In4Te3 (indium telluride) (Pnnm, no. 58) by HSE → formation energy -0.4 eV atom⁻¹; vs lab value: formation enthalpy = -235.5 kJ/mol (powder, 298.15 K, bomb calorimetry of the reaction with Te to InTe)
cubic Laves phase GdIr2 by r²SCAN+rVV10, corrected for spin-orbit coupling → formation energy -0.8 eV atom⁻¹; vs lab value: formation enthalpy = -210 kJ/mol (powder, direct synthesis calorimetry)
Ti2GaN (P63/mmc) by r²SCAN+D4 → formation energy -1.4 eV atom⁻¹
Pt2Al3 (P-3m1) by B3LYP → formation energy -1.2 eV atom⁻¹; vs lab value: formation enthalpy = -0.9846 eV/atom (quoted from the de Boer and Pretorius compilations)
BaV2O5(SeO3) (Pnma) by MS2 → formation energy -2.2 eV atom⁻¹
NaV2O4 (sodium vanadium oxide) (C2/c, no. 15) by optB86b-vdW → formation energy -2.4 eV atom⁻¹
alpha-SrTa2O6 by HSE06+D3 → formation energy -3.1 eV atom⁻¹
rutile TiO2 (P42/mnm) by SCAN → formation energy -3.4 eV atom⁻¹; vs lab value: formation enthalpy = -944 kJ/mol (rutile, 298 K)